Computed values

r2SCAN+U predicts that CaNi(TeO₃)₂ (space group P1̄, No. 2) has a calculated band gap Eg of 3.4 eV.

DFT-r2SCAN gives Ba₂Ca₃AuBi₃ (space group P6₃/mcm, No. 193) (without spin polarization) an atomic volume of 35 Å3/atom.

r2SCAN+rVV10 gives stannite copper cadmium tin sulfide a mass density of 4.83 g cm⁻³, a decomposition energy ΔEd (compound minus competing phases) of 5 meV/atom and a cohesive energy of 3.70 eV/atom. In the lab, it shows a density of 4.75 g/cm³ (tetragonal, experimental).

DFT-r2SCAN gives WBeB (space group Pnma, No. 62) a calculated band gap Eg of 0.0 eV.

HSEsol gives AgHg₂InTe₄ (space group I4̄2m, No. 121) a magnetic moment per atom of 0.0 μB/atom.

an optimally tuned hybrid (PBE-based, with a spin-orbit correction) predicts that KCdCl3 (space group Pnma) has a calculated lowest direct band gap minus fundamental band gap from the optimally tuned hybrid of 0.15 eV.

r2SCAN+rVV10 predicts that ZnSi(OH)₆ (space group P2₁, No. 4) has a formation energy of -1.6 eV/atom.

r2SCAN+rVV10 gives Lu₂OSe₂ (space group P2₁/m, No. 11) a magnetic moment per atom of 0.0 μB/atom.

a test of r2SCAN's magnetic order (no splitting calculated) predicts that Ca₂MnOsO₆ (space group P2₁/c, No. 14) has an average altermagnetic spin splitting (HSE06) of 0.000 eV.

DFT-HSE06 gives Rb₂CuTaSe₄ (space group F222, No. 22) a calculated direct gap Eg^dir of 2.85 eV.

DFT-PBE predicts that BaAgBi (space group P63/mmc) has a calculated band gap Eg of 0.0 eV.

DFT-r2SCAN gives Mg2Ni3O5 (space group C2/m) a modulus of elasticity in shear of 115 GPa and a modulus of elasticity in tension of 289 GPa.

DFT-r2SCAN predicts that potassium dihydrogen phosphate (KH₂PO₄) (space group I4̄2d, No. 122) has an atomic volume of 12 Å3/atom. As measured, it has a volume of 12.02 Å³/atom (diffraction).

DFT-r2SCAN predicts that cubic rhenium trioxide has a formation energy of -1.8 eV/atom. When it is measured, the formation enthalpy is -588.9 kJ/mol (298 K, Barin thermochemical tables).

PBE with spin-orbit coupling, by independent particles and with the shift to HSE06's gap, at 589 nm gives LiPbBr₃ (space group Pnma, No. 62) (gap: HSE06, wavelength: 589, thickness: 500) a refractive index at 589 nm including spin-orbit coupling (for photon energies below the direct gap) of 2.43 and a birefringence Δn at 589 nm for a photon energy below the direct gap with spin-orbit coupling included of 0.082.

DFT-PBE predicts that BaY₂NiO₅ (space group Immm, No. 71) has a mass density of 6.04 g cm⁻³, a decomposition energy ΔEd (compound minus competing phases) of 92 meV/atom and a cohesive energy of 6.10 eV/atom.

DFT-HSE06 predicts that Tl2Ag2ZrS4 (space group C222) has a calculated direct gap Eg^dir of 2.80 eV.

DFT-PBE gives LiBeB (space group P21/m) a formation energy of -0.1 eV/atom.

DFT-r2SCAN predicts that YbHfTa3Ge4 (space group P21) has a mass density of 12.36 g cm⁻³, a decomposition energy ΔEd (compound minus competing phases) of -13 meV/atom, a cohesive energy of 5.92 eV/atom and a Fermi-level density of states of 0.49 per eV per atom.

DFT-r2SCAN gives BaAu₂P₄ (space group Fddd, No. 70) a clamped-ion permittivity ε∞ computed with the r2SCAN functional of 11.39.

DFT-r2SCAN gives ScAgSn (space group Pnma, No. 62) a magnetic moment per atom of 0.0 μB/atom.

DFT-r2SCAN gives Hg3SnF6 (space group C2/m) an atomic volume of 18 Å3/atom.

DFT-r2SCAN predicts that Ba₂YMoO₆ (space group Fm3̄m, No. 225) has a site magnetic moment (max.) of 0.52 Bohr magnetons, a saturation magnetic polarisation Js of 0.08 T, a modulus of the electron spin polarization P(EF) of 100 % and a FM stabilisation energy against the most favourable competing order of 20 meV per magnetic atom.

PBEsol+U+V (U and V by linear response) gives TlBiFeO₃Cl (space group P4/nmm, No. 129) (element: Fe) a highest PBEsol+U+V on-site magnetic moment of 3.58 Bohr magnetons.

DFT-r2SCAN predicts that Cu₄MnTe₄ (space group I4̄2m, No. 121) has a mass density of 6.46 g cm⁻³, a decomposition energy ΔEd (compound minus competing phases) of 15 meV/atom, a cohesive energy of 3.28 eV/atom and a Fermi-level density of states of 0.47 per eV per atom.

r2SCAN+rVV10 gives BaSr₂Br₆ (space group P3̄1m, No. 162) a mass density of 3.72 g cm⁻³, a decomposition energy ΔEd (compound minus competing phases) of 84 meV/atom and a cohesive energy of 4.05 eV/atom.

DFT-r2SCAN gives GdHfOs2 (space group Fm-3m) a modulus of elasticity in shear of 85 GPa and a modulus of elasticity in tension of 220 GPa.

PBEsol+U+V (U and V by linear response) gives CuCr₃O₆ (space group R3, No. 146) (element: Cu) a highest PBEsol+U+V on-site magnetic moment of 2.50 Bohr magnetons.

DFT-PBE predicts that barium phosphate (Ba₃(PO₄)₂) (space group R3̄m, No. 166) has a mass density of 5.06 g cm⁻³, a decomposition energy ΔEd (compound minus competing phases) of -116 meV/atom and a cohesive energy of 5.77 eV/atom. In experiments on it, the density is 5.25 g/cm³.

DFT-r2SCAN gives MnNi₂Be₂ (space group P4mm, No. 99) a mass density of 6.55 g cm⁻³, a cohesive energy of 4.37 eV/atom and a Fermi-level density of states of 0.45 per eV per atom.

DFT-PBE gives KMo₂F₇ (space group P2/m, No. 10) a magnetic moment per atom of 0.0 μB/atom.

DD-r2SCANH with spin-orbit coupling predicts that La₃MoN₅ (space group I4/mcm, No. 140) has an offset of the lowest direct gap above the band gap computed with DD-r²SCANH of 0.03 eV.